F8IO2Sb (space group P2_1/c, #14) by MS-B86bl => theoretical lowest direct bandgap 3.131 eV
barium scandium tantalum oxide Ba2ScTaO6 (space group P4/mmm, #123) by SevenNet-0 (machine-learned potential) => elastic stiffness coefficient c44 83.47 GPa, ν (Hill average) 0.242, polycrystalline longitudinal elastic wave velocity v_l 6.104 km s⁻¹, S-wave velocity of the polycrystalline material 3.561 km s⁻¹, Θ_D (elastic) 483.0 K
lead tin magnesium selenide Pb2SnMg2Se5 (space group I4mm, #107) by r²SCAN => crystal density 6.200 g/cm^3, mean nearest-neighbour (NN) spacing 2.758 Å, lattice parameter a 4.209 Å, unit cell dimension c 29.53 Å, mean Mg-site bond distance (CN = 6) 2.901 Å
Cr-Ru-Mg-Zn compound CrRu2MgZn (space group Pmmn, #59) by PET-OMat-S (machine-learned potential) => average volume per atom 14.4 Å3/atom
NO2 (space group P-1, #2), under 4.5 GPa by r2SCAN+D3(BJ) => average volume per atom 10.5 Å3/atom [experimental value: NO2 (P21/c) at ambient pressure: volume = 13.54 Å³/atom (228 K, diffraction)]
CaSnN2 (space group P4/nmm) by PBEsol => theoretical band gap 0.45 eV [experimental value: CaSnN2 (R-3m): band gap = 2.3 eV (UV-vis diffuse reflectance)]
AlAs3Ga4N2 (space group R3m, #160), under 5 GPa by r²SCAN => average volume per atom 16.9 Å3/atom
Ti-Ni-Pb compound TiNi6Pb (space group P4/mmm, #123) by r2SCAN+rVV10 => E_form -0.15 eV atom⁻¹
Be2STe (space group Pmc21) by r2SCAN-L (remark: doubtful) => effective mass of electrons 0.40 m0
μ-Co7Mo6 by r²SCAN => theoretical band gap 0.00 eV
ε-NTi2 by RPA@r2SCAN => E_form -1.31 eV atom⁻¹ [experimental value: formation enthalpy = -397.4 kJ/mol (handbook value quoted as experimental)]
CO2 phase III, under 2 GPa by r2SCAN+D3(BJ) => m_h* (harmonic average over directions) 2.383 m0